First-principles data

| Crystal | Space group | System | Functional | Remark | Result | experimental value |
|---|---|---|---|---|---|---|
| ordered Al0.5Ga1.5O3 | R3 | +3% biaxial strain in the (0001) plane | PBEsol | - | mean electron effective mass 0.22 m_e | - |
| ZrHf2C2Si | P3m1 | -3.6% biaxial strain in the (0001) plane | r²SCAN | - | computed band gap 0.00 eV | - |
| SnCdZnO3 | Imm2 | - | r²SCAN+rVV10 | - | density of states within about 0.2 eV of the Fermi level 0.114 states/eV per atom | - |
| alpha′-CoFe | - | - | PBE | - | density of states within about 0.2 eV of the Fermi level 0.719 states/eV per atom; spin polarisation near the Fermi level -61.61 %; largest spin moment on one atom 2.770 μB | ordered moment 2.9 μB (for Fe, ordered alloy, neutron diffraction and magnetometer) |
| Mg3ZnO4 | Pm-3m | - | PBE | - | computed band gap 2.33 eV | - |
| Li2TaNbO6 | Pmm2 | - | PBE | without LO-TO splitting | highest zone-center phonon frequency 848 cm-1 | - |
| Ga6P5As | C222 | - | LDA | doubtful | mean electron effective mass 0.39 m_e | - |
| GdInO3 | C2/m | on the lattice of GdGaO3 | PBE | - | largest spin moment on one atom 6.762 μB | - |
| Y3Sc2InP6 | P3m1 | - | r²SCAN | doubtful: two programs disagree under PBEsol | formation energy -1.48 eV/atom | - |
| In5ScN6 | Pmm2 | - | optB88-vdW | - | hole mass (harmonic mean over directions) 0.184 m_e | - |
| L12 Pt3Fe | Pm-3m | - | revPBE | - | formation energy -0.21 eV/atom | formation enthalpy -82.78 kJ/mol (high-temperature direct synthesis calorimetry) |
| PdCoGe4 | R-3m | at 10 GPa | PET-MAD-S 1.6 (machine-learned potential) | - | volume 15.0 Å³/atom | - |
| ordered Ga0.625Al0.375N | P1 | - | PBEsol | - | computed smallest direct gap 2.672 eV | - |
| In4PAs3 | P-43m | +1.6% uniaxial strain along [111] | LDA | without LO-TO splitting | highest zone-center phonon frequency 302 cm-1 | - |
| Ag6GeCrS8 | Pm | - | PET-OMat-S (machine-learned potential) | - | lowest optical phonon at the zone centre (negative if imaginary) 26.11 cm⁻¹ | - |
| HfSe2 | Pa-3 | - | HSE06 | - | computed band gap 0.59 eV | HfSe2 (P-3m1): band gap 1.13 eV (n-type) |
| NaSrSn2O6 | Cmmm | - | r²SCAN | - | density of states within about 0.2 eV of the Fermi level 0.579 states/eV per atom | - |
| Ti5Sn3 | P63/mcm | +1.2% biaxial strain in the (0001) plane | PW91 | - | density of states within about 0.4 eV of the Fermi level 0.978 states/eV per atom | - |
| HfSi2Ge3 | P3m1 | - | HSE06 | - | computed smallest direct gap 0.915 eV | - |
| ordered ZnS0.625Se0.375 | P3m1 | -2% biaxial strain in the (0001) plane | HSE06@PBE | - | computed smallest direct gap 2.474 eV | - |
| wurtzite CdSe | - | - | SevenNet-0 (machine-learned potential) | - | bulk modulus 44 GPa | bulk modulus 53 GPa |
| ordered Hf0.25Zr0.75O2 | Pm | - | PBE | - | computed band gap 4.27 eV | - |
| WTeMo2O12 | Cm | -1% biaxial strain in the (001) plane | PET-MAD-S 1.6 (machine-learned potential) | - | volume 13.7 Å³/atom | - |
| antiperovskite La3InC | - | - | PBEsol | - | lattice constant a 5.165 Å; density 6.549 g/cm³; mean distance to the nearest neighbour 2.797 Å | a = 5.2 Å (powder X-ray diffraction) |
| CdNi3O4 | Pm-3m | - | PBEsol | - | lattice constant a 4.295 Å; density 7.386 g/cm³; mean distance to the nearest neighbour 2.148 Å; shortest distance from Ni to its first shell of neighbours 2.148 Å; longest distance from Ni to its first shell of neighbours 2.148 Å | - |
| Pb2HfNbO6 | P4/mmm | - | SevenNet-l3i5 (machine-learned potential) | - | formation energy -2.23 eV/atom | - |
| Sb2SeTe2 | C2/m | - | HSE03 | - | computed band gap 0.20 eV | Sb2SeTe2 (alloy, R-3m): band gap 0.38 eV (4.2 K, infrared transmission) |
| ordered Ta0.5Nb0.5O2 | Cmmm | - | PBEsol | - | bulk modulus 260 GPa | - |
| wurtzite AlP | P63mc | - | GFN1-xTB (tight binding) | - | volume 21.5 Å³/atom | - |
| CoNi3Si2 | P21/m | +3.6% biaxial strain in the (001) plane | PBEsol | doubtful | energy relative to the unstrained cell 26.29 meV/atom | - |
| wurtzite GaN | - | - | LDA | - | volume 11.1 Å³/atom | volume 11.52 Å³/atom (diffraction) |
| SnGe2N4 | R3m | - | PBEsol | - | elastic constant C33 431.2 GPa; elastic constant C44 114.3 GPa; Poisson's ratio (Hill average) 0.246; Vickers hardness (empirical estimate) 18.92 GPa; longitudinal speed of sound in a polycrystal 7.370 km/s; transverse speed of sound in a polycrystal 4.275 km/s | - |